HfTiPd2W2 (Imm2) (+0.75% axial strain in the [010] direction) was studied in PET-OMat-S (machine-learned potential) (remark: without LO-TO splitting), where its maximum zone-center phonon frequency (no LO-TO splitting) equals 278 1/cm.
HfAuCuAl (F-43m) was studied in DFT-PBEsol (remark: without LO-TO splitting), where its maximum zone-center phonon frequency (no LO-TO splitting) equals 226 1/cm.
Cu2InGaTe4 (I-4) (+2.25% equibiaxial strain in (110), other strain components zero) was studied in DFT-PBEsol (remark: without LO-TO splitting), where its maximum zone-center phonon frequency (no LO-TO splitting) equals 183 1/cm.
ordered GaP0.4As0.6 (Cm) (under 6 GPa) was studied in MACE-MPA-0 (machine-learned potential) (remark: without LO-TO splitting), where its maximum zone-center phonon frequency (no LO-TO splitting) equals 375 1/cm.
CsMgSbBr6 (P312) (under 6 GPa) was studied in PET-OMat-S (machine-learned potential) (remark: without LO-TO splitting), where its maximum zone-center phonon frequency (no LO-TO splitting) equals 287 1/cm.
Mn2AuGe (P4/mmm) was studied in AM05 (remark: without LO-TO splitting), where its maximum zone-center phonon frequency (no LO-TO splitting) equals 253 1/cm.
Within DFT-r2SCAN, Cs4Cu3Ag (Pmm2) (remark: without LO-TO splitting) is found to have a maximum zone-center phonon frequency (no LO-TO splitting) of 209 1/cm.
Within DFT-PBEsol, MgO (Fm-3m) (remark: without LO-TO splitting) is found to have a maximum zone-center phonon frequency (no LO-TO splitting) of 393 1/cm. Experimentally, it has a highest zone-centre phonon of 396 cm⁻¹ (rocksalt, single crystal, 300 K, infrared spectroscopic ellipsometry).
Sr2PtCu (R3m) (on the lattice of Sr2NiCu) was studied in DFT-HSE06 (remark: without LO-TO splitting), where its maximum zone-center phonon frequency (no LO-TO splitting) equals 227 1/cm.
Within DFT-r2SCAN, Cd4ZnS3Se2 (Imm2) (remark: without LO-TO splitting) is found to have a maximum zone-center phonon frequency (no LO-TO splitting) of 308 1/cm.
CuBC4N4 (P-43m) (-4.5% axial strain in the [001] direction) was studied in DFT-HSE06 (remark: without LO-TO splitting), where its maximum zone-center phonon frequency (no LO-TO splitting) equals 2371 1/cm.
Rb2TlI3 (Immm) was studied in HISS+SOC (remark: without LO-TO splitting), where its maximum zone-center phonon frequency (no LO-TO splitting) equals 85 1/cm.
Within Stillinger-Weber (force field), Cd3ZnSe3Te (Cm) (-0.75% axial strain in the [100] direction) (remark: without LO-TO splitting) is found to have a maximum zone-center phonon frequency (no LO-TO splitting) of 298 1/cm.
1T-VTe2 (P-3m1) (+2.25% shear strain between [1-100] and [11-20]) was studied in r2SCAN+D3(BJ) (remark: without LO-TO splitting), where its maximum zone-center phonon frequency (no LO-TO splitting) equals 266 1/cm.
ScRhFeCd (F-43m) was studied in DFT-HSE06 (remark: doubtful: the run may have ended in a false, metastable or unconverged electronic or spin state; without LO-TO splitting), where its maximum zone-center phonon frequency (no LO-TO splitting) equals 272 1/cm.
Ti3Cu4 (I4/mmm) (+1% uniaxial strain along [001]) was studied in EAM (force field) (remark: doubtful: it relaxed to a cell whose proportions differ from the given one's by over 8%; without LO-TO splitting), where its maximum zone-center phonon frequency (no LO-TO splitting) equals 275 1/cm.